First-principles data

## Nb3As in #223
PET-OMAD-S (machine-learned potential) results
volume: 17 Å³ per atom
experiment: Nb3As (P42/n): volume = 17.22 Å³/atom (diffraction)

## InAlPSb in P3m1, neutral In-on-Al antisite, 36-atom cell, from the pure elements
PET-OMat-S (machine-learned potential) results
formation energy: 0.5 eV